First-principles data

formula & space group & method & volume [Å3/atom] & measured \\
\hline
KBH4 & P42/nmc & r2SCAN+rVV10 & 12 & volume = 12.01 Å³/atom (diffraction) \\
cubic ScF$_3$ & - & vdW-DF-cx & 16 & volume = 16.15 Å³/atom (300 K, diffraction) \\